DFT results

Pt₃ZrO in #221 by r²SCAN => bulk modulus 193 GPa
Ni₂Co₄Pd in #160 by MACE-MPA-0 (machine-learned potential) => bulk modulus 196 GPa
Mn₇InN₂ in #123 by MACE-MPA-0 (machine-learned potential) => bulk modulus 134 GPa
BaMgAsH in #129 by GGA-PBEsol => bulk modulus 39 GPa
CdZn₃S₄ in #121 by GGA-PBEsol => bulk modulus 74 GPa
Cs₂SiAsP in #46 by PET-OMAD-S (machine-learned potential) => bulk modulus 17 GPa
BiSbSeTe2 in R3m by r²SCAN+D3(BJ) => bulk modulus 32 GPa
Sr₃MnO in #221 by GGA-PBEsol => bulk modulus 38 GPa
MoWC₂ in #187, same cell size and shape as NbMoC₂ by HSEsol => bulk modulus 345 GPa; vs experimental value: Mo0.5W0.5C (alloy, P-6m2): bulk modulus = 399.9 GPa (in situ high-pressure XRD)
KNaPo in #129 by PET-MAD-S 1.6 (machine-learned potential) => bulk modulus 16 GPa
Cs₂AgCl in #63 by SevenNet-0 (machine-learned potential) => bulk modulus 15 GPa
TiSi₃C₄ in #38 by r²SCAN => bulk modulus 206 GPa
Ba₃Sr₃Zn₂CdIn₃ in #44 by PET-OMAD-S (machine-learned potential) => bulk modulus 26 GPa
La₂OsFeSi₄ in #38 by PET-OMat-S (machine-learned potential) => bulk modulus 109 GPa
Pt₂Ir₃Al₅ in #123 by MACE-MPA-0 (machine-learned potential) => bulk modulus 242 GPa
Sc4PSe3 in I4/mmm, on the lattice of Sc4AsSe3 by GGA-PBEsol => bulk modulus 84 GPa